Computed values

Cu₂Ga₂S₃Te in C2 | MACE-MPA-0 (machine-learned potential) | V/N 21 Å^3/atom
Pd₂Sn₃ in P3̄m1 | DFT (r2SCAN) | V/N 22 Å^3/atom
RbAg₃S₂ in C2/m | DFT (r2SCAN) | V/N 23 Å^3/atom; vs experiment: volume 23.08 Å³/atom (diffraction)
Cr₈Ta in I4/mmm | DFT (r2SCAN) | V/N 12 Å^3/atom
HfZr₃Mo₂Si₄ in Amm2, (001) biaxial strain, ε = -2% | DFT (r2SCAN) | V/N 17 Å^3/atom
A-type Y2O3 in P-3m1 | PET-OMat-S+D3(BJ) (machine-learned potential) | V/N 13 Å^3/atom; vs experiment: Y2O3 (Ia-3): volume 15.07 Å³/atom (298 K, diffraction)
CI₄ in I4̄2m | PET-MAD-S 1.6+D3(BJ) (machine-learned potential) | V/N 37 Å^3/atom
CoPt₂Cu in P4/mmm | WC | V/N 13 Å^3/atom
LaYAl2O6 in P4/mmm | mBEEF | V/N 10 Å^3/atom
HfAuGeSi in P4/nmm | OFR2 | V/N 17 Å^3/atom
Sb₂Ga₂SSe₅ in P3̄m1, uniaxial strain ε = +1% along [112̄0] | rev-vdW-DF2 | V/N 24 Å^3/atom
Sr₃Ag₂Zn₂As₄ in P3̄m1 | PET-OMAD-S (machine-learned potential) | V/N 23 Å^3/atom
GeZr2C2Sn in I-4m2 | PET-OMat-S (machine-learned potential) | V/N 20 Å^3/atom
MoRh₂Pt in Pmm2, uniaxial strain ε = +2.25% along [010] | DFT (r2SCAN) | V/N 15 Å^3/atom
K2NaLaF6 in I4/m, +1.5% biaxial strain in the (001) plane | SevenNet-l3i5 (machine-learned potential) | V/N 19 Å^3/atom
Ru2B3 in P63/mmc, at 10 GPa | DFT-PBEsol | V/N 9 Å^3/atom; vs experiment: Ru2B3 (P63/mmc) at ambient pressure: volume 9.36 Å³/atom (diffraction)